trigonal Se (P3121): calculated and measured properties

### Static dielectric constant
| source | value | notes |
|---|---|---|
| r²SCAN and r²SCAN+rVV10 | 11.8 | calculated |
| measured | 8.5 | hexagonal, 300 K |

### Electronic dielectric constant
| source | value | notes |
|---|---|---|
| r²SCAN and r²SCAN+rVV10 | 10.7 | calculated |
| r2SCAN meta-GGA | 10.53 | calculated |
| HSE06 hybrid DFT | 9.25 | calculated |
| r²SCAN+rVV10 shifted to the HSE06 gap | 10.3 | calculated |
| r²SCAN+rVV10 and r²SCAN | 10.7 | calculated |
| measured | 8 | in the basal plane, 298 K, crystalline |
| measured | 6.6 | in the basal plane, crystalline, infrared |
| measured | 11.6 | gray (trigonal), along c, high frequency |
| measured | 13.3 | along c, 298 K, crystalline |

### C33
| source | value | notes |
|---|---|---|
| r²SCAN+rVV10 | 90.3 GPa | calculated |
| PET-OMat-S (machine-learned potential) | 59.69 GPa | calculated |
| PET-MAD-S 1.6 (machine-learned potential) | 59.44 GPa | calculated |
| PET-MAD-S 1.6+D3(BJ) (machine-learned potential) | 68.3 GPa | calculated |
| MS2 | 74.13 GPa | calculated |
| r²SCAN+rVV10 and r²SCAN | 90.1 GPa | calculated |
| PET-OMat-S+D3(BJ) (machine-learned potential) | 70.62 GPa | calculated |
| DFT (PBE) | 70.96 GPa | calculated |
| LAK | 78.13 GPa | calculated |
| r2SCAN meta-GGA | 81.14 GPa | calculated |
| measured | 74.1 GPa | - |

### Cohesive energy
| source | value | notes |
|---|---|---|
| DFT (PBE) | 2.62 eV/atom | calculated |
| r2SCAN meta-GGA | 2.53 eV/atom | calculated |
| diffusion Monte Carlo on cohesion (with LDA's fixed nodes) | 2.43 eV/atom | calculated |
| the RPA on formation and cohesion (on r²SCAN's orbitals) | 2.37 eV/atom | calculated |
| AFQMC | 2.596 eV/atom | calculated |
| r²SCAN+rVV10 | 2.69 eV/atom | calculated |
| measured | 227.2 kJ/mol, or 2.355 eV per atom | sublimation enthalpy to atoms |
| measured | 54.3 kcal/mol, or 2.35 eV per atom | - |
| measured | 223.4 kJ/mol, or 2.315 eV per atom | enthalpy of atomisation at 298 K |
| measured | 227.1 kJ/mol, or 2.354 eV per atom | atomisation enthalpy at 298 K |

### C13
| source | value | notes |
|---|---|---|
| r²SCAN+rVV10 | 21.2 GPa | calculated |
| PET-OMat-S+D3(BJ) (machine-learned potential) | 22.34 GPa | calculated |
| PET-OMat-S (machine-learned potential) | 5.61 GPa | calculated |
| DFT (PBE) | 9.39 GPa | calculated |
| PET-MAD-S 1.6 (machine-learned potential) | 6.34 GPa | calculated |
| LAK | 14.03 GPa | calculated |
| PET-MAD-S 1.6+D3(BJ) (machine-learned potential) | 8.78 GPa | calculated |
| r2SCAN meta-GGA | 13.83 GPa | calculated |
| MS2 | 10.69 GPa | calculated |
| r²SCAN+rVV10 and r²SCAN | 21.4 GPa | calculated |
| measured | 25.2 GPa | trigonal, single crystal, 298 K |
| measured | 26.2 GPa | hexagonal, single crystal, 300 K |
| measured | 20.2 GPa | single crystal |

### Electron mobility at 300 K
| source | value | notes |
|---|---|---|
| PBEsol on HSE06 bands+SOC | 292.9 cm²/(V s) | calculated |
| measured | 2 cm²/(V s) | 293 K |